Task: estimate the PET-MAD-S 1.6 (machine-learned potential) result for cubic BP (under uniaxial strain of -2% in the [110] direction).
Answer: energy difference ΔE with respect to the unstrained lattice 5.527 meV per atom and uniaxial stress (+ tensile, − compressive) -7.760 GPa

Q: What does AM05 give for AlInS₂ (I4/mcm)?
A: The ΔE_f is -0.8 eV atom⁻¹.

Q: What does LDA give for beta-Sn (I41/amd) (-2% biaxial strain in the (110) plane)?
A: The DOS within ~0.2 eV of E_F is 0.478 states/eV per atom, the mean Fermi speed is 12.70 10⁵ m/s, the directionally averaged bare plasma frequency is 9.442 eV, the directionally averaged resistivity–mean free path product is 8.035 10⁻¹⁶ Ω m², the energy difference ΔE with respect to the unstrained lattice is 7.880 meV per atom and the mean in-plane stress σ_∥ (positive = tensile) is -2.288 GPa.

Task: estimate the WC result for K2NaRbAg2Bi2 (Pm) (remark: doubtful: it includes the strain energy of another functional's geometry).
Answer: alloy formation enthalpy from the Pm parent compounds K₃RbAg₂Bi₂ and Na₃RbAg₂Bi₂ 2.393 meV per atom

Task: estimate the MS1 result for RbPBr₆ (C2/m).
Answer: volume per atom 37 Å³/atom

In experiments on Cd0.5Zn0.5S0.5Se0.5 (wurtzite, P63mc), the band gap is 2.43 eV (film, 300 K, optical transmission).
Task: estimate the SCAN0 result for ZnCdSSe (P3m1) (-2.4% (0001) biaxial strain, out-of-plane dimension fixed).
Answer: calculated band gap 3.2 eV

Q: What does HSE06 give for Ni₄Sr₃BaSi₄ (I4mm) (+2.25% (100) biaxial strain, out-of-plane dimension fixed)?
A: The DOS within ~0.4 eV of E_F is 0.539 states/eV per atom, the energy difference ΔE with respect to the unstrained lattice is 5.628 meV per atom and the mean in-plane stress σ_∥ (positive = tensile) is 1.356 GPa.

Q: What does r2SCAN give for LiNa₅O₆ (Cm)?
A: The average electron effective mass is 1.05 m0.

Q: What does r2SCAN give for AuIn₂AlO₆ (P1̄)?
A: The volume per atom is 11 Å³/atom.

Q: What does PBEsol give for MgCd2ZnS4 (P-42m)?
A: The longitudinal sound speed in the polycrystalline material is 4.781 km s⁻¹, the v_t (polycrystal) is 2.270 km s⁻¹ and the Debye temperature derived from elastic moduli is 268.4 K.

Task: estimate the PBEsol result for Ti₄O (Pm3̄m).
Answer: room-temperature resistivity 26 uOhm cm

Q: What does HSE06+D3(BJ) give for Ta₂W₂S₇Se (P3m1)?
A: The calculated band gap is 0.0 eV.

Task: estimate the PET-OMat-S (machine-learned potential) result for half-Heusler RuVSb.
Answer: volume per atom 18 Å³/atom

Task: estimate the SCAN+rVV10 result for HfSeTe (P3m1).
Answer: volume per atom 28 Å³/atom

Task: estimate the PBEsol result for BaZn2AgSi (I4mm).
Answer: DOS within ~0.2 eV of E_F 0.398 states/eV per atom, Hill-averaged shear modulus G_H 30.64 GPa, isotropic Young's modulus in the Voigt–Reuss–Hill (VRH) scheme 79.49 GPa, elastic modulus C11 114.5 GPa, elastic modulus C12 27.06 GPa and elastic modulus C13 53.36 GPa

Q: What does HSEsol give for Cu₂TiGe (P4/mmm)?
A: The calculated band gap is 0.0 eV.